First-principles data

* MnFeNi2 intermetallic [#47], uniaxially strained by +1.5% along [001]: LDA (remark: not the ground state) net magnetization 1.2 μ_B/atom
* CrGaBr2F [#123], FM spin arrangement: WC net magnetization 0.8 μ_B/atom
* CsVCl3 (cesium vanadium trichloride) [#194], +1.5% (0001) biaxial strain, out-of-plane dimension fixed: PBEsol (remark: doubtful: the run may have ended in a false, metastable or unconverged electronic or spin state) net magnetization 0.5 μ_B/atom
* TiCo [Pm-3m], -3.6% uniaxial strain along [111], other dimensions held: WC (remark: doubtful) net magnetization 0.3 μ_B/atom
* SrIrFe intermetallic [#74]: r2SCAN net magnetization 0.9 μ_B/atom
* UAu2Sn [R-3m], +2.25% uniaxial strain along [1-100]: r2SCAN net magnetization 0.0 μ_B/atom
* MnFe6Ge6 (manganese iron germanide) [#71]: r2SCAN net magnetization 1.3 μ_B/atom
* CrPt2In intermetallic [#123]: optB88-vdW net magnetization 0.0 μ_B/atom
* RuCo2Ni intermetallic [#8]: optPBE-vdW net magnetization 0.7 μ_B/atom
* HfVS2Se2 [#164], at the lattice parameters of HfTaS2Se2: LDA net magnetization 0.1 μ_B/atom
* HfMn2Ni9 intermetallic [#123], uniaxially strained by -1.5% along [100]: r²SCAN+rVV10 net magnetization 0.9 μ_B/atom
* ScPt2Co [P4/mmm]: HSE06 net magnetization 0.5 μ_B/atom
* Mg2Sc2Co intermetallic [#139]: PBEsol (remark: doubtful: the k-mesh, or the interpolation on it, may be too coarse) net magnetization 0.1 μ_B/atom
* FeCo2Ge [P4/mmm], +0.8% biaxial strain in the (001) plane: r2SCAN net magnetization 1.5 μ_B/atom [measured: unstrained FeCo2Ge (full-Heusler, Fm-3m): saturation moment per atom 1.425 μB]
* corundum-type vanadium sesquioxide, +1% (11-20) biaxial strain: r²SCAN+rVV10 net magnetization 0.8 μ_B/atom
* Ba3SrFe2Se9 (barium strontium iron selenide) [#156]: HSE12s (remark: not the ground state) net magnetization 0.0 μ_B/atom
* Fe2NiPtGe8 (iron nickel platinum germanide) [#71], at the lattice parameters of Fe2CoNiGe8: HSE06 net magnetization 0.2 μ_B/atom
* MnIr3 intermetallic [#139], 120° spiral magnetic order: r2SCAN net magnetization 0.0 μ_B/atom
* Zr2Mo2CrC5 (zirconium molybdenum chromium carbide) [#160], uniaxially strained by +2% along [0001]: r²SCAN+rVV10 net magnetization 0.2 μ_B/atom
* C15 EuRh2, -3.6% (001) biaxial strain: WC net magnetization 2.1 μ_B/atom
* BaAg2IrF8 (barium silver iridium fluoride) [#10], +3% (100) biaxial strain: r2SCAN net magnetization 0.1 μ_B/atom
* PtCoGa intermetallic [#12]: LDA net magnetization 0.3 μ_B/atom
* Fe2N (diiron nitride) [#164]: LDA net magnetization 1.0 μ_B/atom [measured: Fe2N (ζ, Pbcn): saturation moment per atom 0.033 μB (0 K)]
* CrAsS4 [#12], C2 starting geometry: HSE06 net magnetization 0.5 μ_B/atom
* Ho2CN2O2 [#164], pressurized to 10 GPa: TASK net magnetization 1.1 μ_B/atom
* FeCoPtPd intermetallic [#47], at the lattice parameters of FeCoPtNi: rMS-RPBEl net magnetization 1.4 μ_B/atom
* V2Pt2Se5Te3 [#156], FM spin arrangement: mBEEF net magnetization 0.2 μ_B/atom
* Hf2Ir2CoNiAl2 [P-4m2], +2% uniaxial strain along [100], other dimensions held: PBEsol net magnetization 0.1 μ_B/atom
* Ag2FeCuSb2O8 [#81]: HSE06 (remark: doubtful: it relaxed to a cell whose proportions differ from the given one's by over 8%) net magnetization 0.4 μ_B/atom
* Fe5Ni6Ge [Immm]: r2SCAN net magnetization 1.5 μ_B/atom
* MnIrCoSn [F-43m], +2% uniaxial strain along [110], other dimensions held: r2SCAN net magnetization 1.3 μ_B/atom
* MnPtCu2 intermetallic [#123], pressurized to 10 GPa: PBEsol+SOC net magnetization 1.1 μ_B/atom